Simulation summary

| Formula | Space group | System | measured | Functional | Remark | Result |
|---|---|---|---|---|---|---|
| ordered Ag2Te0.5Se2.5 (110) surface | I4/m | 12.3 Å film | - | hybrid DFT (HSE06) | - | computed band gap 0.00 eV |
| TiAu9 | C2/m | palladium atom occupying a gold lattice site (site 2 of 5), 1 in 27 | - | DFT (r2SCAN) | - | substitution energy -0.45 eV |
| RbCuCl3 | I4/mcm | - | RbCuCl3 (Pbcn): volume 25.63 Å³/atom (diffraction) | DFT (PBEsol) | - | volume per atom 23.2 A^3/atom |
| HgBiAs (11-20) surface | P3m1 | 10.2 Å film | - | DFT (r2SCAN) | - | average nearest-neighbour interatomic distance 2.785 Å; slab thickness between the outermost nuclei 8.607 Å; shortest interatomic distance d_min 2.567 Å |
| BaCa2Mg2In2 (11-20) surface | R-3m | 12.7 Å film | - | DFT (r2SCAN) | - | surface energy 0.75 J/m2 |
| AcCoOsO6 | P312 | - | - | DFT (PBEsol) | - | density of states N(E) averaged over approximately E_F ± 0.4 eV 0.478 states/eV per atom; spin polarization near the Fermi level 35.88 %; largest single-site spin moment (m_max) 0.927 μB |
| SnTe2 | P-3m1 | (0001) surface, 22.8 Å film | - | DFT-LDA | - | density of states N(E) averaged over approximately E_F ± 0.2 eV 0.582 states/eV per atom |
| In2AlAs3 (010) surface | Imm2 | 6.3 Å film | - | DFT-LDA | - | CBM depth below vacuum 4.75 eV |
| Nb2SbO7F | Cmmm | - | - | DFT-LDA | - | m_h* (harmonic average over directions) 2.263 m₀ |
| Ge2ZrF8 | C2/m | sheet, 2 layers | - | vdW-DF3-opt2 | - | CBM depth below vacuum 2.70 eV |
| CaMg5Ga2 (010) surface | Immm | 12.6 Å film | - | DFT (PBEsol) | doubtful | density of states N(E) averaged over approximately E_F ± 0.2 eV 0.433 states/eV per atom |
| CsFeF4 | P4/nmm | Rb substituting for Cs (site 2 of 2), 1 in 4 | - | GAM | not the ground state | net spin magnetization integrated over the cell 20 μB; largest single-site spin moment (m_max) 4.205 μB |